Simulation summary

CaCdSi2O6 (No. 15) / r²SCAN+rVV10 / mean atomic volume 12 Å3/atom
LuCo2SnGe (No. 107) / GGA-PBE / mean atomic volume 17 Å3/atom
SnGe (F-43m), -1% uniaxial strain along [111] / CHGNet 0.3.0 (machine-learned potential) / mean atomic volume 30 Å3/atom
Zn4P2S (No. 123) / PBE+D3 / mean atomic volume 18 Å3/atom
CsNbF6 (No. 148) / PET-OMAD-S (machine-learned potential) / mean atomic volume 19 Å3/atom [experimental value: volume 18.22 Å³/atom (diffraction)]
Zn3O4 (Fd-3m), +2.4% biaxial strain in the (111) plane / RPBE / mean atomic volume 12 Å3/atom
rock-salt ZrN, +2% uniaxial strain along [110] / PW91 / mean atomic volume 12 Å3/atom [experimental value: unstrained ZrN (Fm-3m): volume 11.99 Å³/atom (diffraction)]
Ti2YScO6 (No. 156) / SevenNet-0 (machine-learned potential) / mean atomic volume 11 Å3/atom
Li2TaNbO6 (No. 148), +1.2% biaxial strain in the (0001) plane / PET-OMAD-S (machine-learned potential) / mean atomic volume 11 Å3/atom
ThIrCd (P-62m) / GGA-PBEsol / mean atomic volume 22 Å3/atom
Ge7C (No. 8) / GFN1-xTB (tight binding) / mean atomic volume 21 Å3/atom
B2AsSb (No. 115), -1% biaxial strain in the (001) plane / r²SCAN / mean atomic volume 16 Å3/atom
LuGa3 (Pm-3m) / LAK / mean atomic volume 19 Å3/atom [experimental value: volume 18.11 Å³/atom (diffraction)]
HfWCN (No. 156) / GGA-PBE / mean atomic volume 11 Å3/atom
AlB2N3 (No. 36) / SevenNet-l3i5 (machine-learned potential) / mean atomic volume 7 Å3/atom
RuPdGe2 (No. 31), +0.75% biaxial strain in the (100) plane / PET-OMat-S (machine-learned potential) / mean atomic volume 16 Å3/atom
LaYO3 (No. 156) / GGA-PBE / mean atomic volume 15 Å3/atom
Y3GaP4 (No. 221) / r²SCAN / mean atomic volume 22 Å3/atom
HfZrO4 (No. 115) / LDA / mean atomic volume 11 Å3/atom
TiO2 (P6422) / SevenNet-0 (machine-learned potential) / mean atomic volume 20 Å3/atom [experimental value: TiO2 (P42/mnm): volume 10.39 Å³/atom (diffraction)]
MgCd2HgTe4 (No. 8), +1.2% uniaxial strain along [001] / MACE-MPA-0 (machine-learned potential) / mean atomic volume 37 Å3/atom
TiInN2 (No. 123) / RPBE / mean atomic volume 12 Å3/atom
Ti6BSi2 (No. 189), +2% biaxial strain in the (0001) plane / GGA-PBE / mean atomic volume 15 Å3/atom [experimental value: unstrained Ti6BSi2 (P-62m): volume 14.86 Å³/atom (diffraction)]
rhombohedral GeTe, +3% biaxial strain in the (0001) plane / WC / mean atomic volume 28 Å3/atom [experimental value: unstrained GeTe (Fm-3m): volume 26.81 Å³/atom (diffraction)]
NaMgAlS3 (No. 15) / GGA-PBEsol / mean atomic volume 20 Å3/atom
InAlAsSb (No. 156), +1.5% biaxial strain in the (10-10) plane / GGA-PBEsol / mean atomic volume 29 Å3/atom
Nb4AsP3 (No. 25), +0.75% uniaxial strain along [010] / GGA-PBEsol / mean atomic volume 16 Å3/atom
SrCaIr3O8 (No. 160) / GGA-PBEsol / mean atomic volume 13 Å3/atom
TlGaPAs (No. 156), +2% uniaxial strain along [0001] / GGA-PBEsol / mean atomic volume 25 Å3/atom
MnCoNi2 (No. 47), -3.6% uniaxial strain along [100] / MEAM (force field) / mean atomic volume 11 Å3/atom
SrPbTiSnO6 (F-43m) / MACE-MPA-0 (machine-learned potential) / mean atomic volume 13 Å3/atom
RuCoPdSi6 (No. 44) / GGA-PBE / mean atomic volume 14 Å3/atom